When GaAg₂BO₄ (I4̄, #82) is calculated with r2SCAN, the atomic volume is 11.2 Å³ per atom.
When SrPbSe2 (I41/amd) is calculated with r²SCAN+rVV10, the energy relative to the most stable decomposition products is 7 meV per atom.
We ran PBEsol on ZnTi₅B₃N₂ (Cmcm, #63) and found that its atomic volume is 10.2 Å³ per atom.
When Sr3SnI2 (Immm) is calculated with r²SCAN+rVV10, the formation energy is -1.35 eV atom⁻¹.
We ran r2SCAN on K₇Pd₆Se₁₂BF₄ (R3m, #160) and found that its K_0 is 31 GPa.
We ran r2SCAN on VSc₂C₂N (P6₃/mmc, #194) and found that its K_0 is 211 GPa.
When Be3I4Br2 (Pna21) is calculated with HSE06+D3, the atomic volume is 30.4 Å³ per atom.
We ran r²SCAN+DMFT at 600 K with no U on the anions, paramagnetic, at long wavelengths on WVO₄ (P2/c, #13) (double counting: following, bands: r2scan, kelvin: 600, wavelength: 633) and found that its long-wavelength index of refraction from dynamical mean-field theory is 2.43.
We ran r2SCAN on Al₃Ba (Cmcm, #63) (spin-orbit: if heavy) and found that its r2SCAN logarithmically averaged phonon energy ħω_log, with the spin-orbit coupling correction if any is 12.2 meV, its intrinsic London penetration depth from r²SCAN, with any correction for spin-orbit coupling is 95 nm, its coherence length ξ of the defect-free superconductor from r2SCAN, with any correction for spin-orbit interaction is 567 nm, its superconducting gap variation across the Fermi surface (r2SCAN, SOC-corrected where applicable) is 151 % and its λ_ep⟨(ħω)²⟩ in r²SCAN, including any correction for spin–orbit coupling is 148 meV².
We ran TASK on ilmenite-type TiSnO3 (R-3) and found that its calculated energy gap is 1.98 eV. As measured, TiSnO3 (R-3) has a band gap of 1.82 eV (powder, diffuse reflectance).
When FeSbO3 (Cmc21) is calculated with r²SCAN+U, the atomic volume is 13.7 Å³ per atom.
We ran PBEsol on the (001) TcZrHf₂O surface (P4/mmm, #123) and found that its surface energy γ is 1.54 J/m2.
When GaPSe₄ (P4̄2c, #112) is calculated with derived from AMSET without the carriers' screening of phonons (r²SCAN's bands fitted to HSE06's, with spin-orbit coupling), and from the phonons' Boltzmann equation (r²SCAN+rVV10), the peak n-type ZT at 900 K with the lattice thermal conductivity scaled from 300 K is 0.49.
When chalcopyrite BeSiAs2 (I-42d) is calculated with DD-RSH-CAM with spin-orbit coupling, the calculated energy gap is 1.59 eV.
We ran r2SCAN on the (303̄1) BiSn₂Rh₃ surface (P6/mmm, #191) (remark: perhaps lowered by a distortion) and found that its surface energy γ is 1.16 J/m2.
When LiGa6Si (R-3m) (temperature: 900, bands: hse06, carriers: electrons, doping: 19) is calculated with phonons at Γ and the response to a field (r²SCAN+rVV10), the AMSET input static dielectric constant ε_0 is 24.3 and the effective energy of the polar optical phonons is 22 meV.
When the (111) Cd₃Ag surface (I4/mmm, #139) is calculated with r2SCAN, the surface energy γ is 0.55 J/m2.
When Sr4HfN4 (P-1) is calculated with r2SCAN, the density ρ is 5.53 g/cm^3, the energy relative to the most stable decomposition products is -49 meV per atom and the crystal binding energy relative to isolated atoms is 4.79 eV atom⁻¹.
We ran r²SCAN, from the optical spectrum on La₂Ca₂Li₁₂Te₃ (R3̄m, #166) and found that its Drude plasma frequency is 3.46 eV.
When bismuth oxyfluoride (Pbcm, #57) is calculated with HSE06, the calculated smallest valence-to-conduction band separation at the same k-point is 4.40 eV and the calculated band gap with SOC is 3.93 eV. Experimentally, BiOF (P4/nmm) has a band gap of 3.4 eV. Experimentally, BiOF (matlockite (PbFCl) type, P4/nmm) has a band gap of 3.6 eV.
When PbNd3Sn3TaO14 (C2/c) is calculated with r2SCAN, the K_0 is 174 GPa.
We ran r²SCAN+U on MgThV2O8 (P21) and found that its G is 36 GPa and its tensile modulus is 87 GPa.
When Bi2Mg4O9 (P-3c1) is calculated with r2SCAN, the atomic volume is 11.5 Å³ per atom.
We ran HSE06 on aluminum arsenate (Cmmm, #65) and found that its formation energy is -2.04 eV atom⁻¹. Experimentally, AlAsO4 (P3121) has a formation enthalpy of -2.4721 eV/atom (298.15 K).